Simulation summary

crystal	symmetry	system	measured	method	calculated band gap [eV]
CsBa2	P63/mmc	-	-	DFT-LDA	0.0
SrLa2P2Cl2	Cc	+1% biaxial strain in the (001) plane, other dimensions held	-	HSE06@PBE	1.9
Sr3ZrSn2O9	P-3m1	-	-	GGA-PBEsol	2.7
MnFeB2	P21/m	-	-	GGA-PBE	0.0
Li2ZrSO6	R3	-	-	TPSS	3.1
SnPtS4	P2/m	-1% biaxial strain in the (001) plane	-	HSE06@PBE	1.3
cubic double perovskite Ba2CaOsO6	-	+1.5% biaxial strain in the (111) plane	-	GGA-PBEsol	0.0
KScHf2O6	P4/mmm	-	-	PBE0	4.0
CsCl-type KI	-	-	KI (rocksalt, Fm-3m): band gap 6.2 eV	HSE06@PBE	4.1
layered LiCoO2	-	-	-	r2SCANh	3.3
Hf3Cu4Ge2	P-62m	+3.6% uniaxial strain along [11-20]	-	r²SCAN	0.0
Li2ZnSnSe4	I-4	+1% biaxial strain in the (001) plane	unstrained Li2ZnSnSe4 (monoclinic, Pc): band gap 1.87 eV	optB88-vdW	1.3
SiWO5	Pm	+1.5% biaxial strain in the (001) plane	-	HSE06@PBE	4.2
ordered Si3.5Ge0.5C3	Cm	at 4 GPa	-	GGA-PBEsol	0.0
YScN2	P4/mmm	-	-	vdW-DF2	0.3
AuBiH4	Cmmm	at 2 GPa	-	optB88-vdW	0.0
HfZrO4	Pmmn	+1.6% biaxial strain in the (001) plane	-	HSE06@PBE	5.9
ordered Hf0.5Zr0.5S2	-	free-standing 2D crystal, -3% biaxial strain in its plane	-	PBE0@PBE	2.5
ordered AlSe0.75S0.25	P3m1	-	-	HSE06@PBE	2.0
ZnSiN2	R3m	at 5 GPa	-	PW91	0.9
SiC	P63mc	-	SiC (4H, P63mc): band gap 3.26 eV (300 K)	DFT-LDA	2.0
IrRhAl6	P-6m2	on the lattice of IrRhCu6	-	r²SCAN	0.0
AgCu3O2	Cmce	-1% uniaxial strain along [100]	-	PBEsol0	2.5
YScInN3	C2/m	C2/m order with 57% unlike pairs	-	GGA-PBEsol	1.2